DFT results

Crystal & Space group & Theory & Bulk modulus [GPa] & experimental value \\
\hline
Rb3LaCl6 & C2/m & PET-OMAD-S (machine-learned potential) & 15 & - \\
VPd3 & Pm-3m & DFT (PBEsol) & 212 & VPd3 (I4/mmm): bulk modulus 180.3 GPa (ultrasonic sound velocities at 10 MHz) \\
ScCu3Ga2 & P63/mmc & DFT (PBEsol) & 121 & - \\
fluorite-type PtSn2 & - & r2SCAN meta-GGA & 107 & - \\
Rh2Ir3Pt3 & C222 & HSE06 hybrid DFT & 329 & - \\
MgGaAlSe2TeS & P1 & r2SCAN meta-GGA & 38 & - \\
HP3-SiS2 & - & r2SCAN meta-GGA & 30 & - \\
Sc6SbSe5 & C2/m & PET-OMat-S (machine-learned potential) & 76 & - \\
Sc6TaO12 & R-3 & DFT (PBEsol) & 169 & - \\
FeNi5 & Cmmm & MEAM (force field) & 183 & - \\
InAl4P5 & I-4 & PET-OMat-S (machine-learned potential) & 77 & - \\
La2RhNiB2N2 & P-4m2 & DFT (PBEsol) & 176 & - \\